Calculated properties

compound, symmetry, case, experimental value, theory, calculated band gap [eV]
ZrIr₂Si, Cmcm, "(001) facet, 6.9 Å film", -, HSE, 0.0
CrPS₄, C2/m, "freestanding sheet, 2 layers", bulk CrPS4 (C2/m): optical gap 1.4 eV (optical absorption edge), HSE, 2.2
Cd₂Si, Fm3̄m, -, -, WC, 0.0
Mg₂GeO₄, Pbam, -, "Mg2GeO4 (spinel, Fd-3m): optical gap 5.1 eV (film, spectroscopic ellipsometry)", HSE, 5.4
Pd₂CuIn, I4/mmm, "(100) facet, 4.1 Å film", -, HSE, 0.0
Ga5PAs4, Imm2, "(100) surface, 6.0 Å film", "bulk Ga5PAs4 (alloy, F-43m): band gap 1.62 eV (300 K)", HSE06@PBE, 0.9
LaCO, C2/m, "(010) surface, 4.0 Å film", -, r²SCAN, 4.0
MgCd₂STe₂, Cm, "(010) facet, 4.4 Å film", -, PBEsol+D3(BJ), 2.7